Calculated properties

Task: estimate the r²SCAN result for BaSi2O2N2 in P21.
Answer: calculated least direct gap 4.44 eV

Task: estimate the HSE result for FeSeTe in Pmn21.
Answer: calculated least direct gap 1.51 eV

Task: estimate the HSE06+D3 result for Mg2TeSe in R32.
Answer: calculated least direct gap 3.02 eV and density 2.99 g/cm³

Q: What does r²SCAN give for Rb2ZnGeTe4 in C2?
A: The calculated least direct gap is 1.63 eV.

Task: estimate the r²SCAN+U+rVV10 result for vanadium(III) fluoride (VF3) in Imma.
Answer: calculated least direct gap 1.68 eV

Task: estimate the HSE result for calcium selenogallate (CaGa2Se4) in I-4.
Answer: calculated least direct gap 3.10 eV

Task: estimate the HSE result for CsF6PdTl in F-43m.
Answer: calculated least direct gap 2.79 eV and density 5.56 g/cm³

Task: estimate the HSE result for F6LuNaTl2 in C2/m.
Answer: calculated least direct gap 5.64 eV, density 6.85 g/cm³ and energy above competing phases -8 meV/atom

Q: What does r²SCAN+D4 give for dimorphite (tetraarsenic trisulfide) in Pnma?
A: The calculated least direct gap is 2.20 eV.

Q: What does HSE give for selenium oxybromide (SeOBr2) in P-1?
A: The calculated least direct gap is 3.20 eV.

Task: estimate the HSE result for potassium nitrate (KNO3) in R3m.
Answer: calculated least direct gap 5.12 eV

Task: estimate the HSE result for Bi4CdTe7 in P-3m1.
Answer: calculated least direct gap 0.89 eV

Task: estimate the HSE result for Br2GeI4Pt in P1.
Answer: calculated least direct gap 1.38 eV

Task: estimate the HSE result for C2MgN4Zn in C2/m.
Answer: calculated least direct gap 4.41 eV and density 3.25 g/cm³

Q: What does HSE give for PdF4 in R-3?
A: The calculated least direct gap is 1.17 eV.

Task: estimate the r²SCAN+rVV10 result for BiCdIO2 in P21/m.
Answer: calculated least direct gap 2.86 eV
As measured, BiCdIO2 (alloy, I4/mmm) has a band gap of 2.52 eV (nanostructure, optical absorption edge).

Task: estimate the HSE result for Ba2Cu2MgS4 in Fddd.
Answer: calculated least direct gap 0.34 eV

Q: What does HSE give for ordered PbTe0.75Se0.25 in R3m?
A: The calculated least direct gap is 0.74 eV.

Q: What does r²SCAN+rVV10 give for Cs3S3Sb in Cmc21?
A: The calculated least direct gap is 2.65 eV.

Q: What does HSE give for Ca2Hf5O12 in P-1?
A: The calculated least direct gap is 6.20 eV.

Q: What does HSE give for F6MgSn2 in Pa-3?
A: The calculated least direct gap is 5.30 eV.

Q: What does HSE give for CdO2Rb2 in Pbcn?
A: The calculated least direct gap is 2.69 eV and the density is 4.90 g/cm³.

Q: What does HSE give for I2Te2Zn3 in Fmm2?
A: The calculated least direct gap is 2.59 eV.

Task: estimate the HSE result for RbOH in Cmc21.
Answer: calculated least direct gap 5.17 eV, density 3.48 g/cm³ and energy above competing phases -191 meV/atom
When RbOH (P21/m) is measured, the density is 3.2 g/cm³ (298 K).